NbSiP [P4/nmm]
functional: BLYP
formation enthalpy: -0.5 eV/atom

Zn4S2SeTe [Pm]
functional: PET-MAD-S 1.6+D3(BJ) (machine-learned potential)
cell volume per atom: 22 A^3/atom

Cu3Ag [P-6m2]
functional: PBEsol
K0: 149 GPa

Ga3P2As [P3m1]
functional: GW (G₀W₀@PBE)
calculated minimum direct band gap: 1.800 eV

NaPbIrH6 [P3m1]
functional: PET-MAD-S 1.6 (machine-learned potential)
cell volume per atom: 13 A^3/atom

TiRhCuAl [F-43m]
functional: MACE-MPA-0 (machine-learned potential)
K0: 166 GPa

MgPd2Ag3 [P6/mmm]
functional: PET-OMat-S (machine-learned potential)
Voigt–Reuss–Hill shear modulus: 36.76 GPa
Hill-averaged Young's modulus: 97.02 GPa
elastic stiffness c11: 134.8 GPa
elastic stiffness c12: 72.11 GPa
elastic stiffness c13: 53.55 GPa
elastic stiffness c33: 180.7 GPa

Y2AgSi [Fm-3m], on the lattice of La2AgSi
functional: MS-PBEl
density of states within about 0.2 eV of the Fermi energy: 0.848 states/eV per atom
mean Fermi velocity ⟨vF⟩: 3.296 10⁵ m/s

AuPd2Sn [I-4m2]
functional: PET-OMat-S (machine-learned potential)
elastic stiffness c44: 24.40 GPa
Poisson's ratio from the Hill-averaged bulk and shear moduli: 0.429

Al4NP2As [Pmm2], +0.5% uniaxial strain along [001]
functional: PBEsol
E_strained − E_unstrained: 0.093 meV per atom
uniaxial tensile stress (negative in compression): 0.355 GPa

zinc-blende HgSe [F-43m], -1% biaxial strain in the (110) plane
functional: PBEsol+D3
remark: without LO-TO splitting
maximum zone-center phonon frequency (no LO-TO splitting): 142 cm-1
observed: unstrained HgSe (F-43m): highest zone-centre phonon 133 cm⁻¹ (90 K, Raman scattering)

ScAgS2 [P3m1]
functional: HSE06
calculated minimum direct band gap: 3.065 eV
hole effective mass (harmonic mean over directions): 0.457 m_0
Voigt–Reuss–Hill shear modulus: 23.50 GPa
Hill-averaged Young's modulus: 63.47 GPa
elastic stiffness c11: 112.7 GPa
elastic stiffness c12: 44.50 GPa

BaBiO2I [I4mm]
functional: DD-r²SCANH
calculated band gap: 3.5 eV

wurtzite MgSe [P63mc], +2.4% biaxial strain in the (10-10) plane
functional: LDA
cell volume per atom: 26 A^3/atom

CuNiGe3O8 [Cm]
functional: PBEsol+U
calculated band gap: 1.6 eV

Fe2NiSi [Imm2]
functional: SevenNet-0 (machine-learned potential)
highest phonon frequency at q = 0 for the cell used in the calculation: 334.2 cm-1

RuCu4Al3 [P3m1]
functional: OFR2
cell volume per atom: 13 A^3/atom

KRb3AuICl2 [Pm]
functional: WC
calculated band gap: 3.3 eV

ordered Mg0.75Hg0.25Se [P-43m]
functional: PBEsol+D3
calculated minimum direct band gap: 1.345 eV

Ga6NPSb4 [Pmm2]
functional: HSE06
density of states within about 0.4 eV of the Fermi energy: 0.054 states/eV per atom

Y2ZrN3 [I4/mmm]
functional: N12
cell volume per atom: 13 A^3/atom

RbAuSeS2 [C2/c]
functional: MACE-MPA-0 (machine-learned potential)
remark: doubtful: it relaxed to a cell whose proportions differ from the given one's by over 8%; without LO-TO splitting
maximum zone-center phonon frequency (no LO-TO splitting): 355 cm-1

cesium orthoarsenate [P63], cell parameters taken from Tl3AsO4
functional: DD-PBE0+SOC
calculated band gap: 6.1 eV

palladium selenate [C2/c], cell parameters taken from PdSO4
functional: DSH
calculated band gap: 5.3 eV